Calculated properties

| formula | symmetry | case | method | volume [Å³/atom] | experimental value |
|---|---|---|---|---|---|
| tetragonal CuH<sub>2</sub>N | #113 | - | r2SCAN+D3(BJ) | 7 | - |
| rhombohedral AlBP<sub>2</sub> | #160 | at 2 GPa | mBEEF | 16 | - |
| monoclinic MgPb<sub>2</sub>HgTe<sub>4</sub> | #6 | - | PBEsol | 35 | - |
| ZnNa2GeS3Te | Cm | - | r2SCAN+SOC | 24 | - |
| tetragonal Mg<sub>4</sub>ZnCu<sub>3</sub> | #123 | - | r2SCAN | 16 | - |
| cubic SrZrF<sub>6</sub> | #225 | - | PBEsol | 21 | - |
| hexagonal ScAu<sub>5</sub> | #189 | - | PET-OMat-S (machine-learned potential) | 18 | - |
| 2H-WSe<sub>2</sub> | - | - | GFN1-xTB (tight binding) | 19 | volume = 20.26 Å³/atom (diffraction) |
| hexagonal Na<sub>3</sub>Sr<sub>3</sub>AsSb<sub>2</sub> | #189 | at 1.5 GPa | PET-OMat-S (machine-learned potential) | 30 | - |
| Mg2TiO4 | Pbam | - | rigid-ion Morse (force field) | 10 | - |
| NbTi5C6 | P-3m1 | - | GFN1-xTB (tight binding) | 9 | - |
| CdMgZn2Te4 | I-4 | - | LDA | 30 | - |
| orthorhombic GeSi<sub>2</sub> | #74 | +1% uniaxial strain along [010] | Tersoff (force field) | 21 | - |
| tetragonal Sn<sub>3</sub>Si<sub>7</sub> | #119 | -3% uniaxial strain along [110] | GFN1-xTB (tight binding) | 25 | - |
| La2ScIn3Te6 | Cm | - | r2SCAN | 36 | - |
| triclinic CsRb<sub>3</sub>TlBr<sub>5</sub> | #1 | - | HSE06 | 43 | - |
| tetragonal Ta<sub>2</sub>Nb<sub>2</sub>GeSi | #99 | - | HSEsol | 16 | - |
| tetragonal Sr<sub>2</sub>GaO<sub>4</sub> | #139 | - | SevenNet-0 (machine-learned potential) | 14 | - |
| chalcopyrite AgGaS<sub>2</sub> | - | - | HSE06 | 22 | volume = 21.15 Å³/atom (diffraction) |
| trigonal Ca<sub>3</sub>S<sub>2</sub>Te | #164 | - | r2SCAN | 26 | - |
| monoclinic Bi<sub>3</sub>SbSSeTe<sub>4</sub> | #8 | - | rVV10 | 33 | - |
| orthorhombic Ba<sub>2</sub>NiCu | #38 | - | PBEsol | 29 | - |
| orthorhombic MoAl | #63 | - | r2SCAN | 15 | - |
| post-perovskite CaPtO<sub>3</sub> | - | - | LDA | 11 | volume = 11.40 Å³/atom (diffraction) |